With r²SCAN+D3(BJ), we obtain for rhombohedral W₂Sr₃O₉ (space group R3̄m) (remark: doubtful) a harmonic average of the effective mass of holes over crystal directions of 1.494 m_e.
With HISS, we obtain for hexagonal Cu₃SrSi₂ (space group P6/mmm) (cell parameters taken from SrPt₃Si₂) a theoretical energy band gap of 0.00 eV.
Calculations on trigonal Zn₂Ni₂NbTi (space group P3̄m1) with PET-OMAD-S (machine-learned potential) (remark: without LO-TO splitting) yield a highest-frequency Γ mode without LO–TO splitting of 319 cm⁻¹.
With DFT-HSE06, we obtain for CaMgSeS (space group Amm2) (-1.2% uniaxial strain along [010]) a theoretical E_g^dir of 3.607 eV, an energy relative to the unstrained structure of 0.708 meV per atom and a uniaxial stress (tension positive) of -0.794 GPa.
With DFT (LDA), we obtain for rhombohedral GaAu₂Sr (space group R3̄m) an average volume per atom of 22.5 Å³ per atom.
Calculations on monoclinic AlGa₃As₄ (space group Cm) with DFT-PBEsol yield a lowest optical phonon frequency at Γ (imaginary shown as negative) of 50.09 cm⁻¹.
With sX-LDA, we obtain for K2HOCl (space group P21/m) a theoretical E_g^dir of 5.050 eV.
With HISS, we obtain for β-RbSiH₃ a θ_D from the mean sound velocity of 225.2 K.
With DFT-PBEsol, we obtain for monoclinic Ta₂Se₃ (space group P2₁/m) (-1% (010) biaxial strain) a lowest optical phonon frequency at Γ (imaginary shown as negative) of 80.72 cm⁻¹.
Calculations on tetragonal NbTiLa₂Ge₂ (space group P4̄m2) (+1% (001) biaxial strain) with MACE-MPA-0 (machine-learned potential) (remark: without LO-TO splitting) yield a highest-frequency Γ mode without LO–TO splitting of 192 cm⁻¹.
Calculations on rhombohedral Ta₄Ti (space group R3̄m) (-3.6% (0001) biaxial strain) with PET-OMAD-S (machine-learned potential) yield an energy relative to the unstrained structure of 23.42 meV per atom and an average in-plane stress (tensile positive) of -6.540 GPa.
Calculations on rhombohedral Al₂PAs (space group R3̄m) (+0.8% (0001) biaxial strain) with DFT-r2SCAN yield a (0001) out-of-plane strain of -0.657 %.
With DFT (LDA), we obtain for CdGaAsS (space group R3m) (+2% biaxial strain in the (0001) plane) an average volume per atom of 23.6 Å³ per atom.
With DFT-r2SCAN, we obtain for rhombohedral HfBaP₂ (space group R3̄m) (remark: without LO-TO splitting) a highest-frequency Γ mode without LO–TO splitting of 321 cm⁻¹.
With rigid-ion Morse (force field), we obtain for Mg3ZnO4 (space group C2/m) (+1.5% biaxial strain in the (100) plane) an average volume per atom of 9.6 Å³ per atom.
With HSE06+D3, we obtain for triclinic InTlCl₄Br₂ (space group P1) a frequency of the highest optical mode at Γ in the computed cell of 263.2 cm⁻¹ and an alloy formation enthalpy from the Cm parent compounds TlCl₂Br and InCl₂Br of -0.123 meV per atom.
Calculations on Ge2SiC (space group R3m) with DFT-r2SCAN yield a lattice parameter a of 3.580 Å, a unit cell dimension c of 17.92 Å, a density of 4.642 g/cc, an avg. NN distance r_NN of 2.109 Å and a mean nearest-neighbour (NN) separation for germanium of 2.077 Å.
With DFT-r2SCAN, we obtain for cubic In₂Ni₆C (space group Fm3̄m) a bulk resistivity at room temperature of 18.6 μΩ cm.
With PET-OMAD-S (machine-learned potential), we obtain for Pb3SnSTe3 (space group R3m) (+1% uniaxial strain along [0001]) an average volume per atom of 30.9 Å³ per atom.
With DFT-r2SCAN, we obtain for cubic Mg₂GeS₄ (space group Fd3̄m) an average volume per atom of 19.5 Å³ per atom.
Calculations on Mg2Zn4Se5Te (space group P3) with r²SCAN+SOC yield a theoretical energy band gap of 2.06 eV.
Experimentally, unstrained PtS (P42/mmc) has an optical gap of 1.4 eV (at an unstated temperature, by diffuse reflectance). Calculations on PtS (space group P42/m) (-3% uniaxial strain along [110]) with MS-PBEl yield a theoretical energy band gap of 0.21 eV.
Calculations on orthorhombic Cu₃Ni (space group Cmmm) with RPA@r²SCAN yield a heat of formation of 0.00 eV per atom.
Calculations on LaTi2MgC (space group P4/mmm) with DFT (LDA) yield a density of states within about 0.2 eV of the Fermi energy of 1.278 states/eV per atom.
With DFT-HSE06, we obtain for orthorhombic CuMgSr₂ (space group Cmmm) a theoretical energy band gap of 0.00 eV.
With DFT-PBEsol, we obtain for rhombohedral Ge₃Si₁₁ (space group R3m) (+2.4% strain along the [11̄00] axis, no transverse cell relaxation) an energy relative to the unstrained structure of 6.304 meV per atom and a uniaxial stress (tension positive) of 4.029 GPa.
With rigid-ion Morse (force field), we obtain for ilmenite-type SnZnO₃ (space group R3̄) a lowest optical phonon frequency at Γ (imaginary shown as negative) of 128.8 cm⁻¹.
Calculations on AlSnSe3 (space group P-31m) with rVV10 yield a lowest optical phonon frequency at Γ (imaginary shown as negative) of 26.76 cm⁻¹.
Experiment gives IrMo (Pmma) a band gap of 0 eV (a metal, no gap). With r²SCAN+SOC, we obtain for hexagonal IrMo (space group P6̄m2) a theoretical energy band gap of 0.00 eV.
Calculations on HfTaZn (space group Fmmm) with DFT-PBEsol yield a v_L (polycrystal) of 4.224 km/s, a transverse acoustic velocity v_T in polycrystalline form of 2.201 km/s and a θ_D from the mean sound velocity of 283.5 K.
Calculations on monoclinic CdLi₂GeS₂Se₂ (space group C2) with MS-PBEl (remark: doubtful) yield a harmonic average of the effective mass of holes over crystal directions of 0.614 m_e.
Calculations on tetragonal Al₂GaP₂As (space group I4̄m2) with DFT-PBEsol yield a static ε_r of 11.6.